Simulation summary

r2SCAN+U+rVV10 predicts that CaNi3O6 (space group P63/m) has a magnetic moment per atom of 0.0 μ_B/atom.
r²SCAN predicts that Ta4ReAu2 (space group I4/mmm) has a compression modulus of 235 GPa.
HSE06+D3 predicts that ScAlO3 (space group R-3) has a magnetic moment per atom of 0.0 μ_B/atom.
PBE0 gives Ca18Mg5PtO24 (space group P-1) an E_form of -2.8 eV atom⁻¹.
the study of a defect (r2SCAN, against HSE06's band edges) gives interstitial H in MgIr2S4 (space group Fd-3m) a mid-gap defect formation energy in the most favourable chemical-potential limit of 2.05 eV and an E_f(H_i⁺, E_F = E_VBM) of 1.09 eV.
HSE06 predicts that BSe (space group P63/mmc) has a magnetic moment per atom of 0.0 μ_B/atom.
When Hg0.5Cd0.5O (C2/m) is measured, the volume is 15.04 Å³/atom (diffraction). HSE06+D3 gives ordered Hg0.5Cd0.5O (space group C2/m) a V/N of 15 Å3/atom.
r²SCAN gives Rb2TeO4 (space group C2/m) a shear modulus of 9 GPa and an elastic modulus of 26 GPa.
r²SCAN gives NaCuNb2S4 (space group P21/m) an E_form of -1.2 eV atom⁻¹.
r2SCAN+rVV10 predicts that OsC2O2I2 (space group Pbca) has a V/N of 24 Å3/atom.
r²SCAN predicts that Mn3Pd (space group Pm-3n) has a maximum magnetic moment on an individual atom of 3.74 μB, a saturation magnetisation μ_0M_s of 0.00 T, an absolute value of the spin polarization at E_F of 0.00 % and an energy by which FM order is favored over the best competing order of -308 meV per magnetic atom.
r2SCAN+U gives MgMn3Mo4O16 (space group P2) an E_form of -2.1 eV atom⁻¹.
r2SCAN+rVV10 predicts that a (101) slab of LaRu2B2 (space group Fddd) has a surface energy per unit area of 2.0 J/m^2.
r2SCAN+rVV10 gives TbYPt6 (space group Fm-3m) (remark: 4f moments left out) a magnetic moment per atom of 0.0 μ_B/atom.
r2SCAN+U predicts that YCu31O48 (space group R3) has a compression modulus of 191 GPa.
r²SCAN predicts that a (041) slab of SmNi4Si (space group Cmmm) (spin-restricted) has a surface energy per unit area of 1.9 J/m^2.
r2SCAN+U predicts that TiV2O7 (space group Pa-3) has an E_form of -2.6 eV atom⁻¹.
r²SCAN predicts that a (0001) slab of Ti9Ta11Sn2Ge6C16 (space group R-3m) (slab: large) has a r²SCAN adsorption energy of F of -0.64 eV.
r2SCAN+rVV10 gives Cu3In2GaSe6 (space group C2) a crystal density of 5.73 g/cm^3, an energy relative to competing phases of 4 meV per atom and a cohesive energy (E_coh) of 3.62 eV atom⁻¹.
r²SCAN predicts that a (310) slab of Sc5MgCu4 (space group P4/m) has a vacuum work function of 3.6 eV.
r²SCAN predicts that Sc5In7Pb8 (space group I4/m) has a crystal density of 8.81 g/cm^3, a cohesive energy (E_coh) of 3.20 eV atom⁻¹ and a Fermi-level density of states of 0.491 per eV per atom.
In the lab, CdCr2Se4 (Fd-3m) shows a saturation magnetisation of 0.448 T (spinel, 4.2 K). r²SCAN predicts that spinel CdCr2Se4 (space group Fd-3m) has a maximum magnetic moment on an individual atom of 2.96 μB, a saturation magnetisation μ_0M_s of 0.44 T and an energy by which FM order is favored over the best competing order of 17 meV per magnetic atom.
r2SCAN+rVV10, against HSE06's band edges predicts that Ga on Ge's site in ZnGe2S3 (space group Imm2) has a donor ionisation energy (E_C − E_D) of 1.26 eV and a depth of the defect's deepest level from the nearer band edge of 0.99 eV.
r2SCAN+U predicts that Ca8VMo7O32 (space group P-4) (remark: the magnetic order is undecided) has a maximum magnetic moment on an individual atom of 0.19 μB, a saturation magnetisation μ_0M_s of 0.02 T, an absolute value of the spin polarization at E_F of 100 % and an energy by which FM order is favored over the best competing order of 0.0 meV per magnetic atom.
r²SCAN gives NaLi6CaCo10Al12 (space group P4mm) a maximum magnetic moment on an individual atom of 0.75 μB, a saturation magnetisation μ_0M_s of 0.00 T, an absolute value of the spin polarization at E_F of 0.00 % and an energy by which FM order is favored over the best competing order of -7 meV per magnetic atom.
r²SCAN predicts that AcBO3 (space group P21/m) has a compression modulus of 101 GPa.
r2SCAN+rVV10 predicts that NiRuTe4 (space group P21/c) has a compression modulus of 85 GPa.
r2SCAN+rVV10 predicts that PbHg10RuSe4S8 (space group P1) has a compression modulus of 38 GPa.
r²SCAN gives BaLa2Mn2O7 (space group I4/mmm) a V/N of 13 Å3/atom.
r2SCAN+rVV10 predicts that a (100) slab of Hg3Cd8MoAsTe8Se3 (space group P1) has a surface energy per unit area of 0.3 J/m^2.
the study of a defect (r2SCAN, against HSE06's band edges, with one trapped carrier's self-interaction removed) predicts that the Mg_Sc defect in Ba3Sc4O9 (space group R-3) has a mid-gap defect formation energy in the most favourable chemical-potential limit of -0.55 eV.
r²SCAN gives VW3C4 (space group P63/mmc) (remark: the magnetic order is undecided) a magnetic moment per atom of 0.1 μ_B/atom.